DFT results

crystal; space group; system; method; remark; result; measured
Ni2Ge; P63/mmc; -; r2SCAN; -; volume 11.5 Å³/atom; -
NbZrO4; P-4m2; -; LDA; -; softest optical mode frequency at q = 0 (negative if unstable) 124.0 cm^-1; -
phosphorus(III) oxide (P2O3); -; sheet; PBE; -; ionization potential 6.53 eV; -
NbHfCN; P3m1; lattice fixed to that of TaNbCN; r2SCAN; -; "density of states within about 0.2 eV of the Fermi energy 0.624 states/eV per atom; Fermi velocity averaged over the Fermi surface 3.961 10⁵ m/s"; -
BiVO4; P-4m2; at 5 GPa; WC; -; volume 11.3 Å³/atom; BiVO4 (Pbcn) at ambient pressure: volume = 13.51 Å³/atom (diffraction)
rock-salt lanthanum monoantimonide; Fm-3m; +0.5% (001) biaxial strain; revPBE+D3(BJ)-ATM; -; volume 33.8 Å³/atom; unstrained LaSb (Fm-3m): volume = 34.17 Å³/atom (diffraction)
AlBN2; P3m1; -; HSEsol; -; computed smallest direct gap 6.412 eV; -
ordered Ba1.5Sr0.5Bi; Immm; +1.5% (010) biaxial strain; r²SCAN+rVV10; -; computed energy band gap 0.00 eV; -
Pb6C5Ge; P3m1; -; r²SCAN+rVV10; -; density of states within about 0.4 eV of the Fermi energy 0.205 states/eV per atom; -
chalcopyrite CuInS2; I-42d; -3% biaxial strain in the (100) plane, other dimensions held; PET-OMat-S (machine-learned potential); -; "strain energy 18.36 meV per atom; average in-plane stress (σxx + σyy)/2 (tensile > 0) -4.835 GPa"; -
Sc4RuZnGa2; R-3m; -; PBEsol; -; "lattice parameter along the a axis 4.624 angstrom; c-axis lattice parameter 22.60 angstrom; density ρ 5.782 g/cm3; mean nearest-neighbour distance 2.793 angstrom; shortest center-to-vertex distance in the Sc coordination polyhedron 2.762 angstrom; distance from Sc to its farthest first-shell neighbor 3.258 angstrom"; -
In2Cd3GeO8; Cm; -; PBE; doubtful: it includes the strain energy of another functional's geometry; enthalpy of formation -1.21 eV per atom; -
ordered In0.25Ga0.75As; P-43m; -; PET-OMAD-S (machine-learned potential); -; volume 24.1 Å³/atom; -
Zn4BeTe5; I-4m2; -; LAK; doubtful: it includes the strain energy of another functional's geometry; enthalpy of formation -0.55 eV per atom; -
simple cubic elemental bismuth; -; -; PBEsol; -; bulk elastic modulus 54 GPa; Bi (R-3m): bulk modulus = 30.8 GPa (295 K, measured on polycrystal)
CuBr-IV; P4/nmm; -; GW (G0W0@PBE); -; computed energy band gap 1.89 eV; CuBr (cubic, F-43m): band gap = 2.94 eV (293 K)